PBEsol predicts that scheelite-type lutetium orthovanadate (space group No. 88) (+1.2% (110) biaxial strain) (remark: without LO-TO splitting) has a highest zone-center phonon of 828 cm-1. When unstrained LuVO4 (I41/a) is measured, the highest zone-centre phonon is 830 cm⁻¹ (Raman).
PET-OMAD-S (machine-learned potential) predicts that CaSe3 (space group Pc) (remark: without LO-TO splitting) has a highest zone-center phonon of 248 cm-1.